Task: estimate the HSE06 hybrid DFT result for hexagonal La2NiPtP2 (lanthanum nickel platinum phosphide) (P-6m2).
Answer: calculated bandgap energy 0.0 eV

Q: What does r2SCAN meta-GGA give for AuCu3-type YIn3 (Pm-3m)?
A: The calculated bandgap energy is 0.0 eV.
When it is measured, the band gap is 0 eV (L1_2, a metal, no gap).

Q: What does HSE06 hybrid DFT give for orthorhombic K2BC3N3 (Fdd2)?
A: The calculated bandgap energy is 3.4 eV.

Task: estimate the HSE06 hybrid DFT result for rock-salt rubidium hydride.
Answer: calculated bandgap energy 3.9 eV
In experiments on it, the band gap is 4.91 eV (powder, optical transmission).

Task: estimate the HSE06 hybrid DFT result for monoclinic Rb2K3InBr6 (rubidium potassium indium bromide) (C2/m).
Answer: calculated bandgap energy 4.1 eV

Task: estimate the r2SCAN meta-GGA result for cubic Zr4Rh7Ge6 (zirconium rhodium germanide) (Im-3m).
Answer: calculated bandgap energy 0.0 eV

Task: estimate the r2SCAN meta-GGA result for rhombohedral Ni-Pd-Pt compound NiPdPt2 (R3m).
Answer: calculated bandgap energy 0.0 eV

Task: estimate the HSE06 hybrid DFT result for trigonal HgTlPbAs (mercury thallium lead arsenide) (P3m1).
Answer: calculated bandgap energy 0.0 eV

Q: What does HSE06 hybrid DFT give for orthorhombic RbK2CrO4 (rubidium potassium chromium oxide) (Fmm2)?
A: The calculated bandgap energy is 2.5 eV.

Task: estimate the r2SCAN meta-GGA result for orthorhombic Rh-Cu-Al compound Rh5CuAl6 (Immm).
Answer: calculated bandgap energy 0.0 eV

Task: estimate the HSE06 hybrid DFT result for GaNH2 (P3m1).
Answer: calculated bandgap energy 4.9 eV

Q: What does HSE06 hybrid DFT give for tetragonal Rb3MgBr5 (rubidium magnesium bromide) (I4/mcm)?
A: The calculated bandgap energy is 4.9 eV.